| formula | space group | case | method | remark | result | experimental value |
|---|---|---|---|---|---|---|
| NbWNiSi₆ | I4mm | - | PET-OMat-S (machine-learned potential) | - | elastic constant C44 44.08 GPa; Poisson's ratio (Hill) 0.303; longitudinal wave velocity of the polycrystalline aggregate 6.446 km/s; polycrystalline shear wave velocity 3.428 km/s; Debye temperature derived from elastic moduli 477.0 K | - |
| CoRuNiSi₆ | P3m1 | - | MACE-MPA-0 (machine-learned potential) | - | elastic constant C44 41.59 GPa; Poisson's ratio (Hill) 0.406; longitudinal wave velocity of the polycrystalline aggregate 6.412 km/s; polycrystalline shear wave velocity 2.550 km/s; Debye temperature derived from elastic moduli 358.4 K | - |
| Zn2NiO3 | P-3m1 | on the lattice of Mn2NiO3 | PET-OMat-S (machine-learned potential) | - | elastic constant C44 36.28 GPa; Poisson's ratio (Hill) 0.340; longitudinal wave velocity of the polycrystalline aggregate 5.266 km/s; polycrystalline shear wave velocity 2.591 km/s; Debye temperature derived from elastic moduli 392.2 K | - |
| Pb₃C₂Ge | P6₃mc | - | PET-OMat-S (machine-learned potential) | - | elastic constant C44 20.49 GPa; Poisson's ratio (Hill) 0.332; longitudinal wave velocity of the polycrystalline aggregate 3.059 km/s; polycrystalline shear wave velocity 1.533 km/s; Debye temperature derived from elastic moduli 178.6 K | - |
| Ti₄ZnSnC₂ | P6̄m2 | - | PET-OMat-S (machine-learned potential) | - | elastic constant C44 63.75 GPa | - |
| Al₄AsSb₃ | I4̄2m | - | PET-OMAD-S (machine-learned potential) | - | elastic constant C44 39.52 GPa; Poisson's ratio (Hill) 0.263; empirically predicted hardness H_V 4.628 GPa; longitudinal wave velocity of the polycrystalline aggregate 4.795 km/s; polycrystalline shear wave velocity 2.718 km/s; Debye temperature derived from elastic moduli 298.4 K | - |
| TiN | Fm3̄m | in the HfN lattice | DFT (PBEsol) | - | elastic constant C44 134.2 GPa; Poisson's ratio (Hill) 0.142; longitudinal wave velocity of the polycrystalline aggregate 7.372 km/s; polycrystalline shear wave velocity 4.761 km/s; Debye temperature derived from elastic moduli 691.1 K | unstrained TiN (Fm-3m): Poisson's ratio = 0.25, longitudinal speed of sound = 9.4 km/s (Brillouin scattering), transverse speed of sound = 5.72 km/s (Brillouin scattering); unstrained TiN (cubic, Fm-3m): C44 = 163 GPa; unstrained TiN (rock-salt (B1), Fm-3m): Debye temperature = 636 K |
| In₂Ga₃AlAs₆ | P3m1 | - | DFT (PBEsol) | doubtful | elastic constant C44 30.36 GPa; Poisson's ratio (Hill) 0.304; empirically predicted hardness H_V 4.331 GPa; longitudinal wave velocity of the polycrystalline aggregate 4.441 km/s; polycrystalline shear wave velocity 2.357 km/s; Debye temperature derived from elastic moduli 269.9 K | - |
| Ge₂SnTiO₆ | R3m | - | MACE-MPA-0 (machine-learned potential) | - | elastic constant C44 15.16 GPa; Poisson's ratio (Hill) 0.372; longitudinal wave velocity of the polycrystalline aggregate 4.760 km/s; polycrystalline shear wave velocity 2.150 km/s; Debye temperature derived from elastic moduli 303.6 K | - |
| Pb3SSe2 | P-3m1 | - | DFT-LDA | - | elastic constant C44 55.50 GPa; Poisson's ratio (Hill) 0.257; longitudinal wave velocity of the polycrystalline aggregate 3.561 km/s; polycrystalline shear wave velocity 2.036 km/s; Debye temperature derived from elastic moduli 227.0 K | - |
| InAl₂P₃ | P3m1 | - | GFN1-xTB (tight binding) | - | elastic constant C44 27.24 GPa; Poisson's ratio (Hill) 0.306; empirically predicted hardness H_V 4.677 GPa; longitudinal wave velocity of the polycrystalline aggregate 5.941 km/s; polycrystalline shear wave velocity 3.143 km/s; Debye temperature derived from elastic moduli 367.3 K | - |
| HfCrTiN₃ | P3m1 | - | MACE-MPA-0 (machine-learned potential) | not the ground state | elastic constant C44 122.6 GPa; Poisson's ratio (Hill) 0.296; longitudinal wave velocity of the polycrystalline aggregate 6.640 km/s; polycrystalline shear wave velocity 3.573 km/s; Debye temperature derived from elastic moduli 555.5 K | - |
| Li₄Au₂AlPb | R3m | - | PET-OMAD-S (machine-learned potential) | - | elastic constant C44 20.15 GPa | - |
| Li₆CSe | R3̄m | - | SevenNet-l3i5 (machine-learned potential) | - | elastic constant C44 10.78 GPa | - |
| ω-Zr | - | - | EAM (force field) | - | elastic constant C44 13.10 GPa; Poisson's ratio (Hill) 0.372; longitudinal wave velocity of the polycrystalline aggregate 4.585 km/s; polycrystalline shear wave velocity 2.067 km/s; Debye temperature derived from elastic moduli 242.5 K | Poisson's ratio = 0.311 (ultrasonic velocities), longitudinal speed of sound = 4.996 km/s (polycrystal, ultrasonic interferometry at about 7-11 GPa), transverse speed of sound = 2.616 km/s (polycrystal, ultrasonic interferometry at about 7-11 GPa), Debye temperature = 306.1 K (polycrystal, from elastic constants, from ultrasonic speeds at about 7-11 GPa) |
| RuCo2Si6 | P-3m1 | - | PET-OMat-S (machine-learned potential) | - | elastic constant C44 66.40 GPa; Poisson's ratio (Hill) 0.345; longitudinal wave velocity of the polycrystalline aggregate 6.529 km/s; polycrystalline shear wave velocity 3.176 km/s; Debye temperature derived from elastic moduli 444.7 K | - |
| In₂AlP₂As | P3m1 | - | GFN1-xTB (tight binding) | - | elastic constant C44 16.77 GPa; Poisson's ratio (Hill) 0.345; empirically predicted hardness H_V 3.274 GPa; longitudinal wave velocity of the polycrystalline aggregate 4.562 km/s; polycrystalline shear wave velocity 2.221 km/s; Debye temperature derived from elastic moduli 254.8 K | - |
| TiNb₃CN₃ | P4/mmm | - | PET-OMat-S (machine-learned potential) | - | elastic constant C44 88.53 GPa; Poisson's ratio (Hill) 0.299; longitudinal wave velocity of the polycrystalline aggregate 7.887 km/s; polycrystalline shear wave velocity 4.224 km/s; Debye temperature derived from elastic moduli 634.8 K | - |
| ScNaInHg | P4/nmm | - | PET-OMat-S (machine-learned potential) | - | elastic constant C44 35.41 GPa; Poisson's ratio (Hill) 0.298; longitudinal wave velocity of the polycrystalline aggregate 3.280 km/s; polycrystalline shear wave velocity 1.760 km/s; Debye temperature derived from elastic moduli 204.9 K | - |
| MgZn₅S₆ | R3 | - | SevenNet-0 (machine-learned potential) | - | elastic constant C44 24.80 GPa | - |
| TaSi₇C₈ | P3m1 | - | PET-OMAD-S (machine-learned potential) | - | elastic constant C44 75.53 GPa | - |
| Pt | Fm3̄m | - | DFT (PBE) | - | elastic constant C44 65.92 GPa; Poisson's ratio (Hill) 0.396; longitudinal wave velocity of the polycrystalline aggregate 3.957 km/s; polycrystalline shear wave velocity 1.644 km/s; Debye temperature derived from elastic moduli 221.5 K | C44 = 76.5 GPa (single crystal, 300 K), Poisson's ratio = 0.39 (fcc, 293 K), longitudinal speed of sound = 3.96 km/s (298 K), transverse speed of sound = 1730 m/s (293 K), Debye temperature = 230 K (fcc) |
| MoNiP₂ | P3̄m1 | - | PET-OMat-S (machine-learned potential) | - | elastic constant C44 134.7 GPa; Poisson's ratio (Hill) 0.271; longitudinal wave velocity of the polycrystalline aggregate 6.970 km/s; polycrystalline shear wave velocity 3.907 km/s; Debye temperature derived from elastic moduli 543.1 K | - |
| CsCl-type LiHg | Pm-3m | - | PBE+D3(BJ) | - | elastic constant C44 34.33 GPa; Poisson's ratio (Hill) 0.264; longitudinal wave velocity of the polycrystalline aggregate 2.723 km/s; polycrystalline shear wave velocity 1.541 km/s; Debye temperature derived from elastic moduli 197.9 K | - |